Computed values

LDA run on cubic BiP3Y4 (space group Pm-3m, no. 221) finished: shear modulus (Hill average) = 55.49 GPa, Young's modulus (Hill average) = 137.2 GPa, elastic constant C11 = 213.4 GPa, elastic constant C12 = 23.22 GPa, elastic constant C44 = 38.09 GPa, Poisson's ratio (Hill average) = 0.236
MACE-MPA-0 (machine-learned potential) run on monoclinic S3Sb2 (space group P2_1/m, no. 11) finished: shear modulus (Hill average) = 10.95 GPa, Young's modulus (Hill average) = 27.88 GPa, Poisson's ratio (Hill average) = 0.273, longitudinal speed of sound in a polycrystal = 3.012 km/s, transverse speed of sound in a polycrystal = 1.684 km/s, elastic Debye temperature = 181.2 K [observed: S3Sb2 (phase not stated): Debye temperature = 310 K (80 K)]
PET-MAD-S 1.6 (machine-learned potential) run on tetragonal TaV6 (space group I4/mmm, no. 139) finished: shear modulus (Hill average) = 27.60 GPa, Young's modulus (Hill average) = 77.60 GPa, elastic constant C11 = 205.3 GPa, elastic constant C12 = 107.8 GPa, elastic constant C13 = 100.6 GPa, elastic constant C33 = 206.2 GPa
r²SCAN run on NaBaCdSb (space group F-43m) finished: shear modulus (Hill average) = 9.58 GPa, Young's modulus (Hill average) = 25.61 GPa, elastic constant C11 = 44.57 GPa, elastic constant C12 = 16.81 GPa, elastic constant C44 = 7.45 GPa
PET-MAD-S 1.6+D3(BJ) (machine-learned potential) run on tetragonal BaHSe2Y (space group P4/mmm, no. 123) finished: shear modulus (Hill average) = 32.28 GPa, Young's modulus (Hill average) = 79.87 GPa, elastic constant C11 = 133.0 GPa, elastic constant C12 = 28.61 GPa, elastic constant C13 = 9.99 GPa, elastic constant C33 = 100.8 GPa
GGA-PBEsol run on ZrGe2O6 (space group P-31m) finished: shear modulus (Hill average) = 117.8 GPa, Young's modulus (Hill average) = 300.8 GPa, elastic constant C11 = 397.6 GPa, elastic constant C12 = 163.6 GPa, elastic constant C13 = 152.3 GPa
r2SCAN+D3(BJ) run on tetragonal CO2 (space group P4_2/mnm, no. 136) finished: shear modulus (Hill average) = 4.68 GPa, Young's modulus (Hill average) = 12.03 GPa, elastic constant C11 = 10.72 GPa, elastic constant C12 = 7.89 GPa, elastic constant C13 = 8.26 GPa [observed: CO2 (solid, Pa-3): Young's modulus = 13.12 GPa (80 K)]
PET-MAD-S 1.6 (machine-learned potential) run on tetragonal FIRb (space group I4/mmm, no. 139) finished: shear modulus (Hill average) = 7.05 GPa, Young's modulus (Hill average) = 19.02 GPa, elastic constant C11 = 32.35 GPa, elastic constant C12 = 8.14 GPa, elastic constant C13 = 13.04 GPa, elastic constant C33 = 70.71 GPa
PBEsol+D3 run on SrAuTeF (space group P4/nmm) (remark: doubtful: the cell is unstable against strain in DFT) finished: shear modulus (Hill average) = 14.42 GPa, Young's modulus (Hill average) = 40.30 GPa, elastic constant C11 = 108.7 GPa, elastic constant C12 = 39.90 GPa, elastic constant C13 = 56.57 GPa, elastic constant C33 = 73.43 GPa
PET-OMat-S (machine-learned potential) run on Ni6AlS2 (space group I4mm) finished: shear modulus (Hill average) = 63.68 GPa, Young's modulus (Hill average) = 166.2 GPa, elastic constant C11 = 202.0 GPa, elastic constant C12 = 111.5 GPa, elastic constant C13 = 106.2 GPa, elastic constant C33 = 229.5 GPa
GGA-PBEsol run on rock-salt PbTe (space group Fm-3m) finished: shear modulus (Hill average) = 27.29 GPa, Young's modulus (Hill average) = 68.08 GPa, elastic constant C11 = 126.2 GPa, elastic constant C12 = 4.31 GPa, elastic constant C44 = 14.86 GPa [observed: shear modulus = 22 GPa (cubic, 293 K, polycrystal average from single-crystal data), Young's modulus = 54.1 GPa (rock salt, ultrasonic sound velocity), C11 = 108 GPa (303.2 K, measured by Houston et al.), C12 = 7.7 GPa (single crystal, 298 K, adiabatic), C44 = 13.22 GPa (altaite, 298 K)]
r²SCAN run on tetragonal F6NaTa (space group P4_2/mcm, no. 132) finished: shear modulus (Hill average) = 6.02 GPa, Young's modulus (Hill average) = 16.97 GPa, elastic constant C11 = 56.00 GPa, elastic constant C12 = 23.58 GPa, elastic constant C13 = 19.69 GPa
GGA-PBEsol run on tetragonal BaO2Pb (space group P4/mmm, no. 123), in the BaCaO2 lattice finished: shear modulus (Hill average) = 43.98 GPa, Young's modulus (Hill average) = 117.7 GPa, elastic constant C11 = 174.1 GPa, elastic constant C12 = 121.6 GPa, elastic constant C13 = 68.16 GPa
PET-OMAD-S (machine-learned potential) run on monoclinic In4S3Zn (space group P2/c, no. 13) finished: shear modulus (Hill average) = 16.24 GPa, Young's modulus (Hill average) = 44.09 GPa, Poisson's ratio (Hill average) = 0.358, longitudinal speed of sound in a polycrystal = 3.518 km/s, transverse speed of sound in a polycrystal = 1.655 km/s, elastic Debye temperature = 198.7 K
PET-OMat-S (machine-learned potential) run on orthorhombic C2Ge2TaTi3 (space group Pmm2, no. 25) finished: shear modulus (Hill average) = 59.29 GPa, Young's modulus (Hill average) = 156.2 GPa, Poisson's ratio (Hill average) = 0.317, longitudinal speed of sound in a polycrystal = 5.582 km/s, transverse speed of sound in a polycrystal = 2.889 km/s, elastic Debye temperature = 395.5 K
r²SCAN run on trigonal AsBiRb2Sn2 (space group P3m1, no. 156), in the Rb2Sn2SbBi lattice finished: shear modulus (Hill average) = 11.54 GPa, Young's modulus (Hill average) = 28.24 GPa, elastic constant C11 = 34.48 GPa, elastic constant C12 = 10.32 GPa, elastic constant C13 = 9.12 GPa
MACE-MPA-0 (machine-learned potential) run on tetragonal In3Ti4W (space group P4/mmm, no. 123) finished: shear modulus (Hill average) = 48.80 GPa, Young's modulus (Hill average) = 128.1 GPa, elastic constant C11 = 172.2 GPa, elastic constant C12 = 90.45 GPa, elastic constant C13 = 95.31 GPa, elastic constant C33 = 127.1 GPa
PET-OMat-S+D3(BJ) (machine-learned potential) run on rhombohedral As2Ca4ClI (space group R-3m, no. 166) finished: shear modulus (Hill average) = 21.97 GPa, Young's modulus (Hill average) = 54.64 GPa, elastic constant C11 = 71.28 GPa, elastic constant C12 = 23.05 GPa, elastic constant C13 = 20.77 GPa, elastic constant C33 = 51.83 GPa
GGA-PBEsol run on orthorhombic HfN8O4Ti7 (space group Imm2, no. 44) finished: shear modulus (Hill average) = 43.89 GPa, Young's modulus (Hill average) = 121.5 GPa, Poisson's ratio (Hill average) = 0.384, longitudinal speed of sound in a polycrystal = 7.635 km/s, transverse speed of sound in a polycrystal = 3.311 km/s
PET-OMat-S (machine-learned potential) run on tetragonal CoNi4Ru3 (space group P4/mmm, no. 123) finished: shear modulus (Hill average) = 104.0 GPa, Young's modulus (Hill average) = 270.2 GPa, elastic constant C11 = 350.9 GPa, elastic constant C12 = 156.7 GPa, elastic constant C13 = 178.5 GPa, elastic constant C33 = 288.4 GPa
MACE-MPA-0 (machine-learned potential) run on tetragonal HfPt7 (space group I4/mmm, no. 139) finished: shear modulus (Hill average) = 75.97 GPa, Young's modulus (Hill average) = 205.8 GPa, elastic constant C11 = 309.3 GPa, elastic constant C12 = 208.9 GPa, elastic constant C13 = 193.4 GPa, elastic constant C33 = 312.6 GPa
PET-MAD-S 1.6+D3(BJ) (machine-learned potential) run on monoclinic At6C6 (space group P2_1/c, no. 14) finished: shear modulus (Hill average) = 9.17 GPa, Young's modulus (Hill average) = 23.09 GPa, Poisson's ratio (Hill average) = 0.259, longitudinal speed of sound in a polycrystal = 2.015 km/s, transverse speed of sound in a polycrystal = 1.149 km/s, elastic Debye temperature = 127.4 K
PET-OMAD-S (machine-learned potential) run on tetragonal AuBr2CsI (space group I4/mmm, no. 139) finished: shear modulus (Hill average) = 6.56 GPa, Young's modulus (Hill average) = 16.89 GPa, elastic constant C11 = 29.41 GPa, elastic constant C12 = 12.29 GPa, elastic constant C13 = 0.53 GPa, elastic constant C33 = 33.97 GPa
PET-OMat-S (machine-learned potential) run on hexagonal AlCu6Pt (space group P-6m2, no. 187) finished: shear modulus (Hill average) = 40.58 GPa, Young's modulus (Hill average) = 111.3 GPa, elastic constant C11 = 202.5 GPa, elastic constant C12 = 135.2 GPa, elastic constant C13 = 97.56 GPa, elastic constant C33 = 240.9 GPa
GGA-PBEsol run on ZnSiBiSb (space group I212121) finished: shear modulus (Hill average) = 25.17 GPa, Young's modulus (Hill average) = 64.80 GPa, Poisson's ratio (Hill average) = 0.287, longitudinal speed of sound in a polycrystal = 3.701 km/s, transverse speed of sound in a polycrystal = 2.022 km/s, elastic Debye temperature = 219.5 K
PET-OMat-S (machine-learned potential) run on tetragonal Fe2Ge2Zr (space group I4/mmm, no. 139) finished: shear modulus (Hill average) = 50.80 GPa, Young's modulus (Hill average) = 137.3 GPa, elastic constant C11 = 222.2 GPa, elastic constant C12 = 101.7 GPa, elastic constant C13 = 138.3 GPa, elastic constant C33 = 181.4 GPa
MACE-MPA-0 (machine-learned potential) run on orthorhombic Pd5Zn3 (space group Cmmm, no. 65) finished: shear modulus (Hill average) = 48.58 GPa, Young's modulus (Hill average) = 130.3 GPa, Poisson's ratio (Hill average) = 0.341, longitudinal speed of sound in a polycrystal = 4.441 km/s, transverse speed of sound in a polycrystal = 2.183 km/s, elastic Debye temperature = 297.1 K
MACE-MPA-0 (machine-learned potential) run on hexagonal PtRu9 (space group P-6m2, no. 187) finished: shear modulus (Hill average) = 189.2 GPa, Young's modulus (Hill average) = 477.5 GPa, elastic constant C11 = 636.8 GPa, elastic constant C12 = 202.2 GPa, elastic constant C13 = 186.3 GPa, elastic constant C33 = 592.1 GPa
r²SCAN run on CdPbCl6 (space group R-3) finished: shear modulus (Hill average) = 13.66 GPa, Young's modulus (Hill average) = 34.61 GPa, elastic constant C11 = 38.14 GPa, elastic constant C12 = 12.03 GPa, elastic constant C13 = 19.44 GPa
SevenNet-0 (machine-learned potential) run on cubic H6NaRuSc (space group F-43m, no. 216) finished: shear modulus (Hill average) = 28.89 GPa, Young's modulus (Hill average) = 76.27 GPa, elastic constant C11 = 102.5 GPa, elastic constant C12 = 54.52 GPa, elastic constant C44 = 32.71 GPa, Poisson's ratio (Hill average) = 0.320
SG4 run on trigonal AsB4NP2 (space group P3m1, no. 156) finished: shear modulus (Hill average) = 74.88 GPa, Young's modulus (Hill average) = 197.3 GPa, elastic constant C11 = 287.6 GPa, elastic constant C12 = 170.2 GPa, elastic constant C13 = 49.76 GPa, elastic constant C33 = 517.6 GPa
PET-MAD-S 1.6 (machine-learned potential) run on orthorhombic AlAuZr (space group Pnma, no. 62) finished: shear modulus (Hill average) = 59.96 GPa, Young's modulus (Hill average) = 156.1 GPa, Poisson's ratio (Hill average) = 0.302, longitudinal speed of sound in a polycrystal = 4.711 km/s, transverse speed of sound in a polycrystal = 2.510 km/s, elastic Debye temperature = 316.6 K